[SCAN] CoNiZnSn in P4mm, #99, +2.4% equibiaxial strain in (001), other strain components zero: magnetic moment per atom = 0.37 μ_B/atom
[WC] FeCoNiPt in P4/mmm, #123: magnetic moment per atom = 1.38 μ_B/atom; vs experiment: Fe0.25Co0.25Ni0.25Pt0.25 (alloy, Fm-3m): saturation moment per atom = 1.456 μB (50 K, isothermal magnetization curve)
[rSCAN] Al₂Mo in Fm-3m, #225 (remark: doubtful): magnetic moment per atom = 0.61 μ_B/atom
[PET-OMat-S (machine-learned potential)] PtAg₃CuAl₃ in P4mm, #99: E_form = -0.19 eV per atom
[DFT (PBEsol)] B2 AlPd in Pm-3m: DOS within ~0.2 eV of EF = 0.315 states/eV per atom
[r2SCAN meta-GGA] Hf₃ZrS₈ in P2/m, #10: hole effective mass (harmonic mean over directions) = 0.659 m0
[r2SCAN meta-GGA] PdSe2, sheet: hole effective mass (harmonic mean over directions) = 1.054 m0, mean 2D Young's modulus = 50.79 N/m
[DFT (PBE)] YSc₂N₃ in Cmcm, #63, -2.25% [010] uniaxial strain (remark: without LO-TO splitting): highest phonon wavenumber at q = 0 (without LO–TO splitting) = 603 cm-1
[DFT (PBE)] HfTi₄Cr₂N₇ in R3m, #160: DOS within ~0.4 eV of EF = 0.440 states/eV per atom, spin polarisation of the electronic states near the Fermi level = 8.34 %
[DFT (PBE)] CdHgZn₃Te₅ in Cc, #9: hole effective mass (harmonic mean over directions) = 0.094 m0
[mBJ] Sc₃Al₂GaN₆ in Pmm2, #25, in the unit cell of Sc₃Al₂InN₆: hole effective mass (harmonic mean over directions) = 0.507 m0
[DFT (PBE)] MgMnO₃ in I4/mcm, #140: mass per unit volume = 4.356 g/cm^3, mean nearest-neighbour distance = 1.933 Å, a-axis lattice constant = 5.171 Å, lattice parameter c = 7.256 Å, average distance from the Mg site to its 8 nearest neighbors = 2.389 Å
[SevenNet-l3i5 (machine-learned potential)] CoPtNi₂Si₄ in Pm, #6 (remark: without LO-TO splitting): highest phonon wavenumber at q = 0 (without LO–TO splitting) = 383 cm-1
[r2SCAN+rVV10] Zr₃Cu₄Ge₂ in P-62m, #189: calculated band gap = 0.00 eV
[DFT (PBEsol)] CaF2-type NiSi₂, +3.6% [001] uniaxial strain: mass per unit volume = 4.840 g/cm^3, mean nearest-neighbour distance = 2.340 Å, shortest Si–X distance (X in the first shell) = 2.340 Å, maximum first-shell bond length around silicon = 2.340 Å, mean transverse normal strain = -1.413 %; vs experiment: unstrained NiSi2 (Fm-3m): density = 4.828 g/cm³ (X-ray)
[PET-OMat-S (machine-learned potential)] In₂GaB₂P₅ in R3m, #160: bulk modulus B = 79 GPa
[PBE+rVV10L] Ca2TiNbO6 in Pmm2: DOS within ~0.2 eV of EF = 0.212 states/eV per atom
[DFT-LDA] Mg₃P in Pm-3m, #221: lowest Γ-point phonon frequency excluding acoustic modes (imaginary reported as negative) = 96.07 cm-1
[r2SCAN meta-GGA] Ti₂VWSi₈ in C222, #21, -3% equibiaxial strain in (001), other strain components zero: calculated band gap = 0.00 eV
[r2SCAN meta-GGA] Ag2S in Pn-3m: me* = 0.36 m0; vs experiment: Ag2S (β): electron mass = 0.23 m_e
[DFT (PBEsol)] Y₂CaSe₄ in Fd-3m, #227: bulk modulus B = 52 GPa
[DFT (PBEsol)] ScInYGaN₄ in P2/m, #10, -0.8% [100] uniaxial strain: atomic volume = 12.0 Å3/atom
[HSE06 hybrid DFT] SnSi₂O₆ in C2, #5: calculated Eg^dir = 5.442 eV
[DFT (PBE)] MnP-type WP, +2.25% equibiaxial strain in (001), other strain components zero: DOS within ~0.2 eV of EF = 0.469 states/eV per atom, strain-induced change in total energy = 18.98 meV/atom, average in-plane stress (σxx + σyy)/2 (tensile > 0) = 8.820 GPa